Calculations on a two-dimensional crystal of Al5InTeSe3S2 with HSE06@PBE yield a theoretical VBM–CBM gap of 2.37 eV. Calculations on α-LiIO3 with GGA-PBEsol yield a theoretical VBM–CBM gap of 3.01 eV. Experiment gives it a band gap of 4.0 eV (298 K). Calculations on a (100)-oriented surface of AlTaO4 in C2/m (slab thickness = 5.8 Å) with HSE06@PBE yield a theoretical VBM–CBM gap of 6.32 eV. Calculations on a (010)-oriented surface of Ga3AlS6 in Cm (slab thickness = 7.3 Å) with optB86b-vdW (remark: doubtful: the cells may differ in a second way, such as a distortion that only some of them made, so their differences needn't come from the stated change) yield a theoretical VBM–CBM gap of 1.42 eV. With HSE06@PBE, we obtain for a (11-20)-oriented surface of NaInF4 in R-3m (slab thickness = 3.9 Å) a theoretical VBM–CBM gap of 6.92 eV. Calculations on ZnCdV2O7 in C2 with GGA-PBE yield a theoretical VBM–CBM gap of 2.35 eV. With HSE06@PBE, we obtain for a (11-20)-oriented surface of Li2ZrMoO6 in R-3 (slab thickness = 7.6 Å) a theoretical VBM–CBM gap of 3.86 eV. Calculations on a (001)-oriented surface of rutile-type SiO2 (slab thickness = 6.7 Å) with r2SCAN+rVV10 yield a theoretical VBM–CBM gap of 3.18 eV. In the lab, bulk SiO2 (P42/mnm) shows an optical gap of 8.75 eV (single crystal, 290 K, optical absorption threshold). With HSE06@PBE, we obtain for Pb2HfSnO6 in Pmm2 a theoretical VBM–CBM gap of 3.46 eV. With optB86b-vdW, we obtain for a (001)-oriented surface of MoSi in P213 (slab thickness = 4.8 Å) a theoretical VBM–CBM gap of 0.00 eV. With HSE06@PBE, we obtain for a two-dimensional crystal of PbO in P4/nmm (4-layer) a theoretical VBM–CBM gap of 2.28 eV. As measured, bulk PbO (tetragonal alpha-PbO, P4/nmm) has a band gap of 1.9 eV (optical measurement). With GGA-PBE, we obtain for Sc3AlN4 in P21/m a theoretical VBM–CBM gap of 0.29 eV.